{"formula": "IrCoHf2La", "sg": "Cmcm", "xc": "DFT (r2SCAN)", "volume [Å³/atom]": 21.0}
{"formula": "Al2Ti5", "sg": "C2/m", "case": "at 6 GPa", "xc": "DFT (LDA)", "volume [Å³/atom]": 15.0}
{"formula": "LaSb2O4Cl", "sg": "P4/mmm", "xc": "PET-OMat-S+D3(BJ) (machine-learned potential)", "volume [Å³/atom]": 16.5}
{"formula": "Bi2Zn2Sr", "sg": "P-3m1", "xc": "hybrid DFT (HSE06)", "volume [Å³/atom]": 29.5}
{"formula": "ZnBAlS4", "sg": "I-4", "xc": "DFT-PBEsol", "volume [Å³/atom]": 18.4}
{"formula": "MoZnS4", "sg": "P2/c", "xc": "SCAN+rVV10", "remark": "doubtful: the cell isn't fully relaxed", "volume [Å³/atom]": 20.4}
{"formula": "Pt2ZrMgSr", "sg": "I-4m2", "xc": "optB86b-vdW", "volume [Å³/atom]": 22.5}
{"formula": "monoclinic nickel tungsten oxide", "case": "-2% biaxial strain in the (001) plane", "xc": "DFT (r2SCAN)", "remark": "not the ground state", "volume [Å³/atom]": 10.3, "lab value": "unstrained NiWO4 (P2/c): volume = 10.65 Å³/atom (diffraction)"}
{"formula": "TiPdGe", "sg": "P-62m", "xc": "hybrid DFT (HSE06)", "volume [Å³/atom]": 15.4, "lab value": "volume = 15.52 Å³/atom (293 K, diffraction)"}
{"formula": "Ag3Cu3Pt2La4", "sg": "Fmm2", "xc": "HISS", "remark": "doubtful: it relaxed to a cell whose proportions differ from the given one's by over 8%", "volume [Å³/atom]": 23.3}
{"formula": "TlNi6Ta", "sg": "P4/mmm", "xc": "DFT (r2SCAN)", "volume [Å³/atom]": 12.5}
{"formula": "ordered GaSb0.75As0.25", "sg": "Cm", "xc": "MACE-MPA-0 (machine-learned potential)", "volume [Å³/atom]": 28.3}
{"formula": "Rh (metallic rhodium)", "sg": "P6_3/mmc", "case": "+2% biaxial strain in the (0001) plane", "xc": "PET-OMat-S (machine-learned potential)", "volume [Å³/atom]": 14.4, "lab value": "unstrained Rh (Fm-3m): volume = 13.75 Å³/atom (diffraction)"}
{"formula": "InAl4GaN6", "sg": "Cm", "xc": "r²SCAN+D3(BJ)", "volume [Å³/atom]": 11.2}
{"formula": "Ga7NSb6", "sg": "I-4m2", "xc": "PET-OMAD-S (machine-learned potential)", "volume [Å³/atom]": 25.3}
{"formula": "A15 vanadium-gallium", "sg": "Pm-3n", "case": "-1.5% biaxial strain in the (001) plane", "xc": "DFT (r2SCAN)", "volume [Å³/atom]": 13.3}
{"formula": "FeLiCl4", "sg": "Cmmm", "xc": "DFT (r2SCAN)", "remark": "doubtful: it relaxed to a cell whose proportions differ from the given one's by over 8%", "volume [Å³/atom]": 21.3}
{"formula": "BaSi2 (barium silicide)", "sg": "P6/mmm", "case": "+1% uniaxial strain along [11-20]", "xc": "hybrid DFT (HSE06)", "volume [Å³/atom]": 24.8, "lab value": "unstrained BaSi2 (P6/mmm): volume = 26.87 Å³/atom (diffraction)"}
{"formula": "InLaSeS", "sg": "Pm", "xc": "DFT (r2SCAN)", "volume [Å³/atom]": 25.7}
{"formula": "MoNb4Ta", "sg": "Cmmm", "case": "-2% uniaxial strain along [100]", "xc": "hybrid DFT (HSE06)", "volume [Å³/atom]": 17.3}
{"formula": "CoMn", "sg": "Pmma", "xc": "DFT-PBEsol", "volume [Å³/atom]": 10.0}
{"formula": "ordered In0.25Ga0.75Sb0.5As0.5", "sg": "Pm", "xc": "MACE-MPA-0+D3(BJ) (machine-learned potential)", "volume [Å³/atom]": 27.2}
{"formula": "CdHfO3 (cadmium hafnate)", "sg": "R-3", "xc": "vdW-DF3-opt1", "volume [Å³/atom]": 13.1}
{"formula": "Fr2CuAgTiS4", "sg": "C222", "case": "-2% uniaxial strain along [010]", "xc": "PET-MAD-S 1.6+D3(BJ) (machine-learned potential)", "volume [Å³/atom]": 26.8}
{"formula": "Ag2AcBS4", "sg": "I222", "xc": "SevenNet-0 (machine-learned potential)", "volume [Å³/atom]": 20.2}
{"formula": "Ag4AuZr", "sg": "P6/mmm", "xc": "SevenNet-l3i5 (machine-learned potential)", "volume [Å³/atom]": 19.1}
{"formula": "Al5RuTi", "sg": "P4/mmm", "xc": "PET-OMAD-S (machine-learned potential)", "volume [Å³/atom]": 15.9}
{"formula": "half-Heusler PtTiGe", "case": "-3% biaxial strain in the (110) plane", "xc": "DFT-PBEsol", "volume [Å³/atom]": 16.7}
{"formula": "ZnTi5", "sg": "P-6m2", "xc": "DFT (r2SCAN)", "volume [Å³/atom]": 16.9}
{"formula": "ordered MgHf1.5Zr0.5In3", "sg": "I4mm", "xc": "DFT-PBEsol", "volume [Å³/atom]": 21.3}
{"formula": "KHBrI", "sg": "Pm", "xc": "DFT (r2SCAN)", "volume [Å³/atom]": 38.7}
{"formula": "Ti3Mo3Ge2Si", "sg": "P-62m", "case": "+2% uniaxial strain along [0001]", "xc": "hybrid DFT (HSE06)", "volume [Å³/atom]": 15.4}